Calculated properties

1. ordered Ga<sub>0.75</sub>Al<sub>0.25</sub>Sb (P-43m), at 8 GPa: r2SCAN (remark: doubtful: the differences between the cells may be largely numerical noise or rounding) lowest zone-centre optic mode frequency (negative when imaginary) 52.21 cm-1
2. RbLaSnBr6 (P312), +2% biaxial strain in the (11-20) plane: MS0 theoretical band-gap energy 3.6 eV
3. AuCu (P-6m2): PBEsol phonon-limited basal-plane resistivity at 300 K 3.884 micro-ohm cm, ρ<sub>ph</sub>(300 K) along c 3.810 micro-ohm cm, e-ph coupling constant 0.235, conduction-electron mean free path at 300 K 21.63 nm [experiment: AuCu (Fm-3m): resistivity 14 μΩ cm (atomically disordered)]
4. Co3CuN (Pm-3m): PET-OMat-S (machine-learned potential) bulk modulus B<sub>0</sub> 183 GPa
5. RaBe<sub>2</sub>As<sub>2</sub> (I4/mmm): r2SCAN largest normal-mode wavenumber at the simulation cell's Brillouin-zone center 512.9 cm-1
6. SiP (P-3m1), -0.5% biaxial strain in the (0001) plane: HSE06+D3(BJ) theoretical minimum vertical band gap 2.706 eV [experiment: unstrained SiP (Cmc21): band gap 1.71 eV]
7. Mg3NSb (Pm-3m), -0.8% biaxial strain in the (001) plane: r2SCAN crystal density 4.286 g cm⁻³, mean nearest-neighbor separation 2.337 Å, shortest Sb–X distance (X in the first shell) 3.044 Å, longest Sb–X distance (X = first-shell neighbor) 3.064 Å, ε<sub>⊥</sub> (normal to the (001) plane) 0.517 %
8. SrRuCuSi2 (I-4m2): PET-OMat-S (machine-learned potential) enthalpy of formation -0.4 eV per atom
9. CoSnO<sub>3</sub> (R-3): r2SCAN lowest zone-centre optic mode frequency (negative when imaginary) 137.0 cm-1
10. Li<sub>4</sub>PbSb<sub>2</sub> (R-3m): PBEsol harmonic average of the effective mass of holes over crystal directions 0.379 mₑ, polycrystalline shear modulus in the Voigt-Reuss-Hill approximation 22.08 GPa, isotropic Young's modulus in the Voigt–Reuss–Hill (VRH) scheme 54.52 GPa, elastic stiffness coefficient c<sub>11</sub> 70.55 GPa, elastic stiffness coefficient c<sub>12</sub> 11.28 GPa
11. BeHgSn<sub>2</sub>As<sub>4</sub> (I-4): AK13 harmonic average of the effective mass of holes over crystal directions 0.100 mₑ
12. ordered BeHg<sub>0.5</sub>Zn<sub>0.5</sub>Te<sub>2</sub> (Cm): PBEsol (remark: doubtful) conduction-band effective mass 0.22 mₑ
13. BaCaAuP (F-43m): PBEsol+D3 conduction-band effective mass 0.12 mₑ
14. CsNbCl6 (R-3), at 8 GPa: r2SCAN (remark: without LO-TO splitting) maximum zone-center phonon frequency (no LO-TO splitting) 398 cm-1
15. HfTaSnSe<sub>6</sub> (P3m1): rVV10 elastic stiffness coefficient c<sub>33</sub> 43.62 GPa, elastic stiffness coefficient c<sub>44</sub> 10.30 GPa, VRH Poisson's ratio 0.257
16. CsTiO<sub>6</sub>I (P312): QSGW theoretical minimum vertical band gap 5.654 eV
17. In<sub>2</sub>AlPAs<sub>2</sub> (Cm): PBEsol conduction-band effective mass 0.05 mₑ
18. Nb<sub>2</sub>O<sub>5</sub> (C2/m), -0.8% uniaxial strain along [100]: AM05 theoretical minimum vertical band gap 2.716 eV [experiment: unstrained Nb2O5 (orthorhombic T-phase, Pbam): band gap 3.42 eV (powder, UV-vis spectroscopy)]
19. Na<sub>2</sub>Pb<sub>2</sub>S<sub>3</sub> (C2/m): HSE06 theoretical minimum vertical band gap 2.134 eV
20. K3NaN4F2 (Cm): HSEsol D(E) averaged from about 0.2 eV below to about 0.2 eV above E<sub>F</sub> 0.335 states/eV per atom
21. Co<sub>2</sub>Al<sub>2</sub>PbSi (Imma): r2SCAN (remark: without LO-TO splitting) maximum zone-center phonon frequency (no LO-TO splitting) 399 cm-1
22. Ba2TaSnO6 (P4/mmm), -0.75% uniaxial strain along [110]: MACE-MPA-0 (machine-learned potential) atomic volume 15 Å^3/atom
23. TaAs2 (P4/nmm): PET-OMAD-S (machine-learned potential) atomic volume 17 Å^3/atom
24. Cu<sub>2</sub>GeSe<sub>3</sub> (P31m): HSE12s D(E) averaged from about 0.4 eV below to about 0.4 eV above E<sub>F</sub> 0.265 states/eV per atom